Calculated properties

DFT-PBEsol run on LaNiO2 in P4/mmm, at 15 GPa (remark: doubtful) finished: volume per atom = 11.7 Å^3/atom
MACE-MPA-0+D3(BJ) (machine-learned potential) run on C14H10 in P21, at 1.5 GPa (remark: doubtful: it relaxed to a cell whose proportions differ from the given one's by over 8%) finished: volume per atom = 9.2 Å^3/atom [observed: C14H10 (P21) at ambient pressure: volume 10.09 Å³/atom (diffraction)]
DFT (LDA) run on cubic Heusler GaMn3 finished: volume per atom = 11.1 Å^3/atom
rigid-ion Morse (force field) run on Mg4Zn3O7 in R3m finished: volume per atom = 9.3 Å^3/atom
hybrid DFT (HSE06) run on Cu7Pd3 in C2/m, -2.4% axial strain in the [001] direction finished: volume per atom = 12.8 Å^3/atom
PBEsol+D3 run on cesium germanium bromide in P4/mmm finished: volume per atom = 32.9 Å^3/atom
PET-MAD-S 1.6 (machine-learned potential) run on AlPd6Hf in Cmmm, ordered P4/mmm structure finished: volume per atom = 15.2 Å^3/atom
DFT (r2SCAN) run on ScSrS2 in Imma, ordered P-1 structure finished: volume per atom = 22.1 Å^3/atom
DFT-PBEsol run on Rb2GeSb2 in Ibam finished: volume per atom = 39.2 Å^3/atom
DFT-PBEsol run on Ca4BaTe3Se2 in Cm finished: volume per atom = 30.7 Å^3/atom
PET-MAD-S 1.6 (machine-learned potential) run on Hf5C4O in R-3m, -1% axial strain in the [11-20] direction finished: volume per atom = 12.3 Å^3/atom
MACE-MPA-0 (machine-learned potential) run on VPt2Al4 in R-3m (remark: not the ground state) finished: volume per atom = 15.4 Å^3/atom
DFT-PBEsol run on PdPt3GeSi3 in R3m finished: volume per atom = 14.9 Å^3/atom
hybrid DFT (HSE06) run on BaGa2GeO6 in R-3, R-3 order with 33% unlike pairs finished: volume per atom = 14.3 Å^3/atom
DFT (r2SCAN) run on Cd4PbTe5 in R-3m finished: volume per atom = 29.3 Å^3/atom
MACE-MPA-0 (machine-learned potential) run on Nb2Co7 in C2/m, +0.8% biaxial strain in the (100) plane finished: volume per atom = 12.3 Å^3/atom
DFT-PBEsol run on Li2C2N2SeS in P1, P1 order with 67% unlike pairs finished: volume per atom = 21.7 Å^3/atom
optB88-vdW run on FeIn4 in Im-3m finished: volume per atom = 24.3 Å^3/atom
DFT-PBEsol run on 15R-SiC in R3m, +1.6% uniaxial strain along [1-100] finished: volume per atom = 10.5 Å^3/atom [observed: unstrained SiC (P3m1): volume 10.35 Å³/atom (diffraction)]
LAK run on GaNiAuTi in F-43m finished: volume per atom = 15.2 Å^3/atom
PET-OMat-S (machine-learned potential) run on Ruddlesden-Popper strontium orthotitanate finished: volume per atom = 13.9 Å^3/atom [observed: volume 13.58 Å³/atom (diffraction)]
PET-OMat-S+D3(BJ) (machine-learned potential) run on Zr2HfS3Se3 in Cm, +1.6% biaxial strain parallel to (001) finished: volume per atom = 23.6 Å^3/atom
MS2 run on NbLuN2 in P63/mmc finished: volume per atom = 11.6 Å^3/atom
CHGNet 0.3.0+D3(BJ) (machine-learned potential) run on C5H10N2O6 in P21, at 4 GPa (remark: doubtful: it relaxed to a cell whose proportions differ from the given one's by over 8%) finished: volume per atom = 7.3 Å^3/atom [observed: C5H10N2O6 (P21) at ambient pressure: volume 9.01 Å³/atom (80 K, diffraction)]